Li2MgTiO4 (C2)
functional: HSE06 hybrid DFT
cell volume per atom: 8.9 Å3/atom

Sr2O(CN2) (R-3m)
functional: rev-vdW-DF2
cell volume per atom: 16.8 Å3/atom

orthorhombic Na3Ag4Sb4 (Immm)
functional: r²SCAN+rVV10
cell volume per atom: 24.0 Å3/atom

cubic VPd6Al (Fm-3m)
functional: r2SCAN meta-GGA
cell volume per atom: 14.5 Å3/atom

orthorhombic Th2Ru2Pb (Cmmm)
functional: rev-vdW-DF2
cell volume per atom: 23.8 Å3/atom

orthorhombic Mn3Pt5 (Cmmm)
functional: r2SCAN meta-GGA
cell volume per atom: 14.8 Å3/atom

rhombohedral ZnInGaO4 (R3m)
functional: r²SCAN+rVV10
cell volume per atom: 11.6 Å3/atom

GaAl2N3 (Cm)
functional: r²SCANh
cell volume per atom: 10.7 Å3/atom

triclinic GaS2 (P-1)
functional: r²SCAN+rVV10
cell volume per atom: 22.2 Å3/atom

Hf2Zn3 (I4/mmm)
functional: r2SCAN meta-GGA
cell volume per atom: 16.9 Å3/atom

Sc4CP2 (Pbam)
functional: r2SCAN meta-GGA
cell volume per atom: 17.9 Å3/atom

MgIn2S4 (P4122)
functional: r²SCAN+rVV10
cell volume per atom: 22.0 Å3/atom
observed: MgIn2S4 (Fd-3m): volume 21.80 Å³/atom (diffraction)

hexagonal Hf5BSb3 (P63/mcm)
functional: r2SCAN meta-GGA
cell volume per atom: 19.4 Å3/atom

monoclinic As16S17 (P2)
functional: r²SCAN+rVV10
cell volume per atom: 26.1 Å3/atom

orthorhombic LaGeBi (Cmcm)
functional: vdW-DF-cx
cell volume per atom: 27.6 Å3/atom

orthorhombic Li4ZnGa (Cmcm)
functional: r2SCAN meta-GGA
cell volume per atom: 15.0 Å3/atom

orthorhombic CsCuSe2 (Pmmm)
functional: r2SCAN meta-GGA
cell volume per atom: 31.8 Å3/atom

rhombohedral LiGe3SbTe5 (R3m)
functional: r²SCAN+rVV10
cell volume per atom: 27.4 Å3/atom

orthorhombic SrAl2S4 (Fddd)
functional: r²SCANh
cell volume per atom: 23.4 Å3/atom

trigonal Li2TiN2 (P-3m1)
functional: r2SCAN meta-GGA
cell volume per atom: 8.7 Å3/atom

cubic Hf2TcIr (Fm-3m)
functional: r2SCAN meta-GGA
cell volume per atom: 17.1 Å3/atom

orthorhombic MgB2C2 (Pnnm)
functional: r²SCAN+rVV10
cell volume per atom: 9.1 Å3/atom

orthorhombic ordered Sr0.5Ca0.5Zn (Pmc21)
functional: r2SCAN meta-GGA
cell volume per atom: 29.0 Å3/atom

tetragonal Sr5Tl3 (I4/mcm)
functional: r2SCAN meta-GGA
cell volume per atom: 39.3 Å3/atom

Rb2GeS3 (C2/m)
functional: HSE06 hybrid DFT
cell volume per atom: 31.8 Å3/atom
observed: volume 30.40 Å³/atom (296 K, diffraction)

epsilon-FeSi (P213), no spin
functional: r2SCAN meta-GGA
cell volume per atom: 10.7 Å3/atom

orthorhombic NiPt2 (Pnma)
functional: r2SCAN meta-GGA
cell volume per atom: 14.0 Å3/atom

tetragonal Y4Pd3Ga16 (P4/mmm)
functional: GGA-PBEsol
cell volume per atom: 17.9 Å3/atom

rhombohedral Ti4SnSe8 (R-3m)
functional: r²SCAN+rVV10
cell volume per atom: 23.9 Å3/atom

monoclinic Na2U2O7 (C2/m)
functional: r2SCAN meta-GGA
cell volume per atom: 14.6 Å3/atom

rhombohedral Ca3Ge9B36C (R3m)
functional: r2SCAN meta-GGA
cell volume per atom: 10.4 Å3/atom

trigonal V10Ga6C (P-31m)
functional: r2SCAN meta-GGA
cell volume per atom: 13.3 Å3/atom